Simulation summary

Within r2SCAN meta-GGA, La2Zn2I in P-6m2 is found to have a resistivity ρ at 300 K of 147.0 micro-ohm cm.

Within r2SCAN meta-GGA, Nb2ZrN3 in P-6m2, No. 187 is found to have a resistivity ρ at 300 K of 43.2 micro-ohm cm.

SnInCu in P42/mmc, No. 131 was studied in r2SCAN meta-GGA, where its resistivity ρ at 300 K equals 8.1 micro-ohm cm.

Sc3Ru2Pt in P4/mmm was studied in DFT (PBEsol), where its resistivity ρ at 300 K equals 6.1 micro-ohm cm.

RhMo2 in I4/mmm, No. 139 was studied in r2SCAN meta-GGA, where its resistivity ρ at 300 K equals 9.4 micro-ohm cm.

CuV3 in Cmmm, No. 65 was studied in DFT (PBEsol), where its resistivity ρ at 300 K equals 25.1 micro-ohm cm.

ZnRhLaGe2 in I-4m2, No. 119 was studied in DFT (PBEsol), where its resistivity ρ at 300 K equals 54.2 micro-ohm cm.

Within DFT (PBEsol), ZrSc4Ag in P4/mmm, No. 123 is found to have a resistivity ρ at 300 K of 79.5 micro-ohm cm.

Within r2SCAN meta-GGA, Y2LuInO in P4/mmm is found to have a resistivity ρ at 300 K of 42.3 micro-ohm cm.

Within r2SCAN meta-GGA, Cu2Si in Cmcm, No. 63 is found to have a resistivity ρ at 300 K of 10.7 micro-ohm cm.

Within DFT (PBEsol), CuCdBa in P-6m2, No. 187 is found to have a resistivity ρ at 300 K of 21.9 micro-ohm cm.

Within DFT (PBEsol), AlB2-type YB2 in P6/mmm, No. 191 is found to have a resistivity ρ at 300 K of 12.7 micro-ohm cm. When it is measured, the resistivity is 39 μΩ cm (300 K).

D022 Ni3V was studied in r2SCAN meta-GGA, where its resistivity ρ at 300 K equals 13.6 micro-ohm cm.

Ag3Pd in Pm-3m, No. 221 was studied in r2SCAN meta-GGA, where its resistivity ρ at 300 K equals 2.2 micro-ohm cm.

Within r2SCAN meta-GGA, AlCuSr2 in R3m, No. 160 is found to have a resistivity ρ at 300 K of 44.1 micro-ohm cm.

Within r2SCAN meta-GGA, Cu2Ni3La in P6/mmm, No. 191 is found to have a resistivity ρ at 300 K of 17.9 micro-ohm cm.